Computed values

ScZrRuPt in F-43m (+1% biaxial strain in the (001) plane) was studied in HSE06 hybrid DFT, where its lowest zone-center optical phonon frequency (negative if imaginary) equals 111.2 cm^-1.
Rh₇Co in Fm3̄m, #225 was studied in HSE06 hybrid DFT (remark: not the ground state), where its lowest zone-center optical phonon frequency (negative if imaginary) equals 122.5 cm^-1.
Within MACE-MPA-0 (machine-learned potential), CuPdIn in C2/m is found to have a lowest zone-center optical phonon frequency (negative if imaginary) of 55.69 cm^-1.
SnZr₃ in I4/mmm, #139 was studied in PET-MAD-S 1.6 (machine-learned potential), where its lowest zone-center optical phonon frequency (negative if imaginary) equals 126.7 cm^-1.
Sn₂GeSTe₂ in P3m1, #156 (at 8 GPa) was studied in DFT (PBEsol), where its lowest zone-center optical phonon frequency (negative if imaginary) equals 75.63 cm^-1.
Within DFT (PBEsol), MgPbF₆ in R3̄, #148 is found to have a lowest zone-center optical phonon frequency (negative if imaginary) of 104.3 cm^-1.
CsBeAs in P63/mmc was studied in PET-MAD-S 1.6 (machine-learned potential), where its lowest zone-center optical phonon frequency (negative if imaginary) equals 43.75 cm^-1.
Within r²SCAN+rVV10, SnPS3 in R-3 (-3% uniaxial strain along [11-20], other dimensions held) is found to have a lowest zone-center optical phonon frequency (negative if imaginary) of 49.88 cm^-1.
Within DFT (PBEsol), CaLaIrCu in Amm2, #38 is found to have a lowest zone-center optical phonon frequency (negative if imaginary) of 87.72 cm^-1.
InGa₂BN₄ in R3m, #160 was studied in r2SCAN meta-GGA, where its lowest zone-center optical phonon frequency (negative if imaginary) equals 41.66 cm^-1.
In experiments on LiAlO2 (P41212), the thermal conductivity is 13.5 W/(m K) (300 K, experimental value quoted from Ortiz et al.). Within r2SCAN meta-GGA, lithium aluminate in P4₁2₁2, #92 is found to have a lowest zone-center optical phonon frequency (negative if imaginary) of 125.6 cm^-1, a mean κ_lat (T = 300 K) of 18.98 W/m·K, a lattice thermal conductivity perpendicular to the c axis at 300 K of 17.38 W/m·K, a lattice contribution to the c-axis thermal conductivity at 300 K of 22.18 W/m·K and a mean κ_lat of the monoisotopic crystal at T = 300 K of 19.14 W/m·K.
Within r2SCAN meta-GGA, Ag₄Li₂InGa in P4/mmm, #123 is found to have a lowest zone-center optical phonon frequency (negative if imaginary) of 46.71 cm^-1.